Computed values

According to PET-OMat-S (machine-learned potential), GaAlNP in P3m1 has a softest optical mode frequency at q = 0 (negative if unstable) of 108.2 1/cm. At the PBEsol level, a PdCo₂Si₆(10-10) slab in #164 (13.1 Å thin film) shows a surface energy σ of 1.83 J/m^2. At the PBE level, substitutional Cd on the In site in InAlO₃ in #155 (1 in every 8 substituted) shows a substitution energy of 2.70 eV. According to LDA, a Ta₃B₂(100) slab in #127 (12.4 Å thin film) has a work function of 4.41 eV. At the PBE level, the (001) surface of CrB-type NbB in Cmcm (6.3 Å film) shows a DOS near EF (about ±0.2 eV) of 0.349 states/eV per atom. At the LDA level, a rock-salt rubidium chloride(001) slab in #225 (13.4 Å thin film) shows an EA of 1.71 eV. As measured, RbCl (Fm-3m) has an electron affinity of 0.5 eV (film, photoelectric yield with synchrotron radiation). At the PBE level, TaNbN₂ in #25 shows a DOS near EF (about ±0.4 eV) of 0.090 states/eV per atom. According to PBE, a neutral Sn vacancy in SnSi₇ in #215 (32 atoms per supercell) (remark: doubtful: the moment doesn't fit the electron count, so bands are partly filled on this k-mesh) has a total magnetic moment per cell of 0.665 μB and a maximum site-projected spin moment of 0.040 μB. According to PBE, substitutional Pd on the Ru site in RuNiAgAl₂ in #107 (1 in every 5 substituted) has a DOS near EF (about ±0.4 eV) of 0.419 states/eV per atom. At the PET-OMAD-S (machine-learned potential) level, KHg₂ in #74 shows a formation enthalpy of -0.27 eV per atom. In the lab, it shows a formation enthalpy of -18.5 kcal/mol (orthorhombic, 298 K). At the PBE level, a Ru₂N(11-20) slab in #166 (4.1 Å thin film) shows a DOS near EF (about ±0.2 eV) of 1.108 states/eV per atom. At the revTPSS level, TiMoAl₆ in #2 shows a DOS near EF (about ±0.4 eV) of 0.309 states/eV per atom.